Q: What does DFT (r2SCAN) give for VHfGe (space group I4/mmm) (no spin)?
A: The volume is 16 Å³/atom.

Q: What does DFT (r2SCAN) give for Y4AgS2 (space group Cmcm)?
A: The volume is 24 Å³/atom.

Q: What does DFT (r2SCAN) give for EuCd (space group Pm-3m)?
A: The volume is 30 Å³/atom.

Experimentally, ZnNi (Pm-3m) has a volume of 12.30 Å³/atom (diffraction).
Q: What does r2SCAN+rVV10 give for B2 ZnNi?
A: The volume is 11 Å³/atom.

Q: What does DFT (PBEsol) give for Ti5Si2C3 (space group R-3m)?
A: The volume is 12 Å³/atom.

Task: estimate the DFT (r2SCAN) result for Rh3NdSi2 (space group Imma).
Answer: volume 16 Å³/atom

Task: estimate the DFT (r2SCAN) result for Co2Ta9S6 (space group P-62m).
Answer: volume 18 Å³/atom

Task: estimate the DFT (r2SCAN) result for Bi2O2S (space group Pnnm).
Answer: volume 18 Å³/atom

Task: estimate the r2SCAN+rVV10 result for InAuZr (space group P-62m).
Answer: volume 20 Å³/atom

Q: What does DFT (r2SCAN) give for AlPt2La (space group Pnma)?
A: The volume is 21 Å³/atom.

Task: estimate the r2SCAN+rVV10 result for Hf4BN3 (space group I4/mmm).
Answer: volume 12 Å³/atom

Task: estimate the r2SCAN+rVV10 result for SnRbS4 (space group P21/c).
Answer: volume 28 Å³/atom

Q: What does DFT (r2SCAN) give for Rh6Sc2P (space group Fm-3m)?
A: The volume is 15 Å³/atom.

When WMgBa2O6 (Fm-3m) is measured, the volume is 13.35 Å³/atom (diffraction).
Task: estimate the DFT (r2SCAN) result for double perovskite WMgBa2O6 (space group Fm-3m).
Answer: volume 13 Å³/atom

Task: estimate the DFT (r2SCAN) result for Ba3Pt4Bi4 (space group Immm).
Answer: volume 30 Å³/atom

Task: estimate the r2SCAN+rVV10 result for Bi4As2S3 (space group P-3m1).
Answer: volume 26 Å³/atom